Compound; Space group; System; Theory; Mean atomic volume [Å³/atom]; experiment
wurtzite GaN; P63mc; +1% biaxial strain in the (0001) plane; DFT (PBEsol); 12.0; unstrained GaN (P63mc): volume = 11.52 Å³/atom (diffraction)
CsCl-type TlI; Pm-3m; -; rev-vdW-DF2; 37.1; volume = 36.99 Å³/atom (diffraction)
CoRhLu; #74; (001) in-plane biaxial strain of +1.5%; PET-OMat-S (machine-learned potential); 16.1; -
NiAgCaP₂; #119; -; MACE-MPA-0 (machine-learned potential); 16.7; -